Calculated properties

intermetallic VRh7 [Fm-3m, No. 225] / r²SCAN / lattice constant a: 7.575 Å
hexagonal gadolinium indate / PBEsol / lattice constant a: 6.335 Å / lattice constant c: 12.29 Å; vs experiment: a = 6.33, c = 12.334 Å (273 K, diffraction)
B2 NiMn, zinc incorporated on the nickel sublattice (Zn_Ni), 1 in every 16 substituted / PBEsol / lattice constant a: 2.874 Å / mean distance from the doped site to its 8 nearest neighbours: 2.516 Å / change in volume per atom: 0.466 %
hafnium copper silicide Hf4CuSi [P4/mcc, No. 124] / r²SCAN / lattice constant a: 6.554 Å / lattice constant c: 5.175 Å
calcium rhodium oxide CaRh3O4 [Pm-3n, No. 223], fluorine incorporated on the oxygen sublattice (F_O), 1 in every 16 substituted / r²SCAN / lattice constant a: 5.699 Å / mean distance from the doped site to its 3 nearest neighbours: 2.112 Å / change in volume per atom: 0.916 %
intermetallic Co2Ga2Sn [P-3m1, No. 164], silicon incorporated on the gallium sublattice (Si_Ga), Si doping level: 16.7% / r²SCAN / lattice constant a: 4.174 Å / lattice constant c: 4.832 Å / mean distance from the doped site to its 11 nearest neighbours: 2.685 Å / change in volume per atom: -1.295 %
Sc2SiSe [R-3m, No. 166] / r²SCAN / lattice constant a: 3.848 Å / lattice constant c: 19.32 Å / density: 3.961 g/cm³ / mean distance to the nearest neighbour: 2.718 Å / mean distance from Se to its 6 nearest neighbours: 2.798 Å
intermetallic Zr3Cr8Al [P3m1, No. 156], hafnium incorporated on the zirconium sublattice (Hf_Zr) (next to 12 Cr and 4 Zr), 1 in every 9 substituted / r²SCAN / lattice constant a: 4.983 Å / lattice constant c: 8.014 Å / mean distance from the doped site to its 16 nearest neighbours: 2.954 Å / change in volume per atom: -0.180 %
hafnium selenide Hf5Se4 [I4/m, No. 87] / r²SCAN / lattice constant a: 10.43 Å / lattice constant c: 3.504 Å
silver zinc gallium sulfide AgZn3GaS5 [P1, No. 1], gold incorporated on the zinc sublattice (Au_Zn) (site 1 of 6), 1 in every 12 substituted / r²SCAN / lattice constant a: 6.368 Å / lattice constant b: 6.703 Å / lattice constant c: 10.15 Å / mean distance from the doped site to its 4 nearest neighbours: 2.466 Å / change in volume per atom: 0.566 %
intermetallic Sc5Ru4Ga [P4/mmm, No. 123], zinc incorporated on the gallium sublattice (Zn_Ga), 1 in every 4 substituted / r²SCAN / lattice constant a: 3.232 Å / lattice constant c: 16.10 Å / mean distance from the doped site to its 14 nearest neighbours: 3.049 Å / change in volume per atom: 0.026 %
ordered ZnSe0.25Te0.75 [P-43m, No. 215], phosphorus incorporated on the selenium sublattice (P_Se), 1 in every 4 substituted / r²SCAN / lattice constant a: 5.982 Å / mean distance from the doped site to its 4 nearest neighbours: 2.324 Å / change in volume per atom: -1.107 %
CuAl2-type diiron boride, cadmium incorporated on the iron sublattice (Cd_Fe), 1 in every 16 substituted / r²SCAN / lattice constant a: 5.146 Å / lattice constant c: 4.296 Å / mean distance from the doped site to its 15 nearest neighbours: 2.604 Å / change in volume per atom: 3.680 %
zirconium telluride Zr5Te6 [P-3m1, No. 164], magnesium incorporated on the zirconium sublattice (Mg_Zr) (site 1 of 4), 1 in every 15 substituted / r²SCAN / lattice constant a: 12.00 Å / lattice constant c: 7.012 Å / mean distance from the doped site to its 6 nearest neighbours: 2.981 Å / change in volume per atom: 1.064 %
Ti8N3O [C2/m, No. 12], selenium incorporated on the nitrogen sublattice (Se_N) (site 1 of 2), 1 in every 9 substituted / r²SCAN / lattice constant a: 9.627 Å / lattice constant b: 6.035 Å / lattice constant c: 7.111 Å / mean distance from the doped site to its 6 nearest neighbours: 2.363 Å / change in volume per atom: 3.708 %
magnesium selenate [I-4, No. 82], sulfur incorporated on the selenium sublattice (S_Se), 1 in every 8 substituted / r²SCAN / lattice constant a: 5.345 Å / lattice constant c: 7.698 Å / mean distance from the doped site to its 4 nearest neighbours: 1.473 Å / change in volume per atom: -1.029 %
iron silicide Fe2Si3 [P-3m1, No. 164] / r²SCAN / lattice constant a: 3.807 Å / lattice constant c: 4.634 Å
RbSnCl3 [P21/m] / HSE06 / lattice constant a: 5.905 Å / lattice constant b: 7.360 Å / lattice constant c: 8.518 Å / density: 2.920 g/cm³ / mean distance to the nearest neighbour: 2.693 Å / β of the conventional cell: 107.4 °
intermetallic AuBi, (110) slab, approximately 10 Å thick / PBEsol / lattice constant a: 4.126 Å / lattice constant b: 5.836 Å / mean distance to the nearest neighbour: 2.848 Å / height between the outermost atoms: 8.171 Å
AlB2-type chromium diboride / PBEsol / lattice constant a: 2.956 Å / lattice constant c: 2.932 Å / density: 5.511 g/cm³ / mean distance to the nearest neighbour: 1.888 Å / shortest distance between two atoms: 1.707 Å; vs experiment: a = 2.969 Å (hexagonal), density = 5.2 g/cm³ (theoretical density)
intermetallic Zr2Pd9Ag [P4/mmm, No. 123], zinc incorporated on the palladium sublattice (Zn_Pd) (site 3 of 4), 1 in every 18 substituted / PBEsol / lattice constant a: 3.990 Å / lattice constant c: 11.66 Å / mean distance from the doped site to its 12 nearest neighbours: 2.762 Å / change in volume per atom: -0.043 %
strontium copper antimonide Sr2CuSb [I4/mmm, No. 139] / r²SCAN / lattice constant a: 5.556 Å / lattice constant c: 7.825 Å / density: 4.958 g/cm³ / mean distance to the nearest neighbour: 3.398 Å / mean distance from Sr to its 8 nearest neighbours: 3.398 Å
scheelite-type calcium molybdate [I4_1/a, No. 88], hydrogen incorporated on the oxygen sublattice (H_O), 1 in every 16 substituted / HSE06 / lattice constant a: 5.248 Å / lattice constant c: 11.43 Å / mean distance from the doped site to its nearest neighbour: 1.740 Å / change in volume per atom: -0.014 %
B4C [Cm], As substituting for C (site 1 of 3), 1 in 12 / r²SCAN / lattice constant a: 8.803 Å / lattice constant b: 5.628 Å / lattice constant c: 5.186 Å / mean distance from the doped site to its 6 nearest neighbours: 2.032 Å / change in volume per atom: 3.176 %